At the r2SCAN meta-GGA level, Ca2Ga3Al (Fmmm) shows an electron occupation of the 4s subshell per gallium atom of 1.1, a mean energy of the filled gallium 4s states measured from the Fermi level of -6.72 eV, an electron occupation of the 4p subshell per gallium atom of 2.7, a mean energy of the filled gallium 4p states measured from the Fermi level of -2.32 eV, an electron occupation of the 3p subshell per aluminum atom of 2.5 and a mean energy of the filled aluminum 3p states measured from the Fermi level of -2.37 eV.

At the r2SCAN+U level, MnAmO3 (Pnma, No. 62) shows a magnetic polarization J of 0.39 T and a spin polarization at the Fermi level of 19 %.

At the r2SCAN+U level, Pb2VO(SeO3)3 (P2_1/c, No. 14) shows an n-type DOS effective mass of 6.7 m₀, a NC (300 K) of 4.3e+20 per cm³, a CB1–CB2 separation within the CBM spin channel of 0.00 eV, an energy separation to the opposite-spin conduction band minimum of 0.67 eV, a hole effective mass of 7.0 m₀ and a valence-band density-of-states effective mass of 3.8 m₀.

At the r2SCAN meta-GGA level, CaCo12B6 (R-3m, No. 166) shows a maximum ρλ over the transport axes of 25.3 ×10⁻¹⁶ Ω m² and a spin polarization of the current of 78 %.

According to r2SCAN meta-GGA, Ca6AuN3Br2 (P-3m1) has a Bader partial charge averaged over Ca sites of 1.43 e, a Bader partial charge averaged over Au sites of -0.86 e, a Bader partial charge averaged over N sites of -2.02 e and a Bader partial charge averaged over Br sites of -0.84 e.

At the r2SCAN meta-GGA level, Ca3Pd7P4 (C2/m, No. 12) shows a CIELAB lightness L* of 72, an a* value of 0.00, a CIE b* of 3 and a CIELAB chroma of 3.

At the r2SCAN meta-GGA level, Cs5OsO6 (C2/m, No. 12) shows an energy offset ΔE to the next same-spin valence band of 1.60 eV.

At the r2SCAN meta-GGA level, Ca7Ga3N2 (Cmmm, No. 65) shows a Bader partial charge averaged over Ca sites of 1.33 e, a Bader partial charge averaged over Ga sites of -1.72 e and a Bader partial charge averaged over N sites of -2.07 e.

At the HSE06 hybrid DFT level, BaCaZnAs2 (Cmc2_1, No. 36) shows a calculated smallest valence-to-conduction band separation at the same k-point of 1.22 eV and a calculated band gap with SOC of 0.98 eV.

According to r2SCAN meta-GGA, Rb4Mo5O15(SeO3)2·2H2O (C2) has an electron occupation of the 4p subshell per rubidium atom of 6.0, a centre of gravity of the occupied Rb 4p states with respect to the top of the valence band of -8.49 eV, an electron occupation of the 4d subshell per molybdenum atom of 3.4, a centre of gravity of the occupied Mo 4d states with respect to the top of the valence band of -4.00 eV, an electron occupation of the 1s subshell per hydrogen atom of 0.4 and a centre of gravity of the occupied H 1s states with respect to the top of the valence band of -6.46 eV.

According to r2SCAN meta-GGA, NaRaSc(BO3)2 (R-3) has a Vzz(Na) of 2.29 ×10²¹ V/m², an electric field gradient asymmetry η at the sodium nucleus of 0.00, a Na quadrupolar coupling constant CQ (absolute value) of 5.75 MHz, a highest-frequency Na NQR line of 2.87 MHz, a Vzz(Ra) of 17.9 ×10²¹ V/m² and an electric field gradient asymmetry η at the radium nucleus of 0.00.

According to r2SCAN+rVV10, LiMnP2S6 (C2, No. 5) has a Mn quadrupolar coupling constant CQ (absolute value) of 27.0 MHz, a highest-frequency Mn NQR line of 8.02 MHz, a Vzz(P) of 1.37 ×10²¹ V/m² and an electric field gradient asymmetry η at the phosphorus nucleus of 0.77.

According to GW (G₀W₀@r2SCAN), Sc3GaO6 (R-3, No. 148) has a calculated band-gap energy of 7.1 eV.

At the r2SCAN+rVV10 level, GdSBr (P2_1/c, No. 14) shows a largest sphere-integrated spin magnetic moment of 6.97 μ_B and a ΔE (lowest non-altermagnetic order minus lowest altermagnetic order) of -0.5 meV per magnetic atom.

At the GW (G₀W₀@r2SCAN) level, cubic Y2O3 (Ia-3) shows a calculated smallest valence-to-conduction band separation at the same k-point of 6.23 eV, a spectral weight of the quasiparticle peak at the VBM of 0.77, a Z_CBM of 0.84, a calculated band gap with SOC of 6.19 eV and a calculated lowest direct bandgap including spin-orbit interaction of 6.22 eV. In the lab, it shows an optical gap of 5.71 eV (cubic bixbyite, powder, diffuse reflectance) and a band gap of 5.6 eV (cubic).

At the r2SCAN+rVV10 shifted to the HSE06 gap level, NaMgInBr6 (P-31c, No. 163) shows an energy at which direct absorption first reaches 1 per micrometre of 3.94 eV, a calculated absorption onset relative to the band gap of 0.07 eV, an energy at which direct absorption first reaches 10 per micrometre of 4.21 eV, a 589 nm absorption coefficient due to k-conserving transitions of 0.00 per μm and an ideal solar conversion efficiency of a 0.5 micron thick PV cell without phonon-assisted absorption of 0.1 %.